Computed values

In6AlGaP8 (Pm, monoclinic) by GFN1-xTB (tight binding) => volume 25 Å^3/atom
CoPd (R-3m) by GGA-PBEsol => volume 13 Å^3/atom
GaAlAsP (I212121) by r²SCAN => volume 22 Å^3/atom
Ce$_2$Cu$_3$Zn (Cm) by MACE-MPA-0 (machine-learned potential) => volume 19 Å^3/atom
LuRbSe$_2$ (R-3m) by PBE+D3(BJ) => volume 29 Å^3/atom; vs measured: volume = 29.06 Å³/atom (153 K, diffraction)
Br$_3$I$_5$Mg$_4$ (Cm) by PBE+D3(BJ) => volume 31 Å^3/atom
InSSe$_3$Zn$_3$ (P4/mmm) by PET-OMat-S (machine-learned potential) => volume 20 Å^3/atom
C$_4$Cr$_3$Nb (C2/m) by PET-OMat-S (machine-learned potential) => volume 9 Å^3/atom
C$_4$HfNb$_2$V (R3m) by r²SCAN => volume 11 Å^3/atom
O$_4$ScTa (Cmc2$_1$) by r²SCAN => volume 13 Å^3/atom
Cs$_2$PdPt$_2$Se$_4$ (Fmmm) by LDA => volume 27 Å^3/atom
AuGeSc (F-43m) by SCAN => volume 20 Å^3/atom; vs measured: AuGeSc (P63mc): volume = 18.34 Å³/atom (diffraction)
AlAs$_5$Ga$_3$In$_2$Sb (Cm) by GGA-PBEsol => volume 25 Å^3/atom
cubic BH$_4$K (F-43m) by PET-MAD-S 1.6 (machine-learned potential) => volume 12 Å^3/atom; vs measured: BH4K (P42/nmc): volume = 12.01 Å³/atom (diffraction)
BaBiGaO$_2$Sr$_5$ (P4/mmm) by GGA-PBE => volume 29 Å^3/atom
GeNiPdSi (Pm) by PET-OMat-S (machine-learned potential) => volume 14 Å^3/atom
O$_6$Si$_2$Sn (C222) by RPBE => volume 17 Å^3/atom
AgCo (P-6m2) by MACE-MPA-0 (machine-learned potential) => volume 15 Å^3/atom
NiAs-type NiSb by SevenNet-l3i5 (machine-learned potential) => volume 18 Å^3/atom; vs measured: volume = 17.22 Å³/atom (diffraction)
K$_4$P$_2$Zn (R-3m) by r²SCAN => volume 34 Å^3/atom; vs measured: volume = 34.53 Å³/atom (diffraction)
Cu$_2$O$_8$SSe (Amm2) by SevenNet-0 (machine-learned potential) => volume 12 Å^3/atom
Ba2ZnMoO6 (Fm-3m) by GGA-PBE => volume 14 Å^3/atom
Al$_2$In$_3$N$_5$ (Cm) by PET-OMAD-S (machine-learned potential) => volume 13 Å^3/atom
B$_2$CoW$_2$ (Immm) by PET-OMat-S (machine-learned potential) => volume 10 Å^3/atom; vs measured: volume = 10.26 Å³/atom (diffraction)
GeN$_2$OSi (P2$_1$) by r2SCAN+D3(BJ)-ATM => volume 13 Å^3/atom
Al$_2$MgO$_4$ spinel (Fd-3m) by rigid-ion Morse (force field) => volume 9 Å^3/atom; vs measured: volume = 9.87 Å³/atom (diffraction)
NiZr$_2$ (I4/mcm) by MACE-MPA-0 (machine-learned potential) => volume 19 Å^3/atom; vs measured: volume = 18.32 Å³/atom (diffraction)
Al$_2$N$_3$Sc (P-3m1) by GGA-PBE => volume 11 Å^3/atom
MoW2VS8 (Pmm2) by r2SCAN+D3(BJ) => volume 18 Å^3/atom
B2 HgLi by AM05 => volume 18 Å^3/atom; vs measured: volume = 17.76 Å³/atom (diffraction)
In$_2$SSe (P6$_3$mc) by PBE+D3(BJ) => volume 28 Å^3/atom
Te$_4$TiV (P2/m) by PBE+D3(BJ) => volume 24 Å^3/atom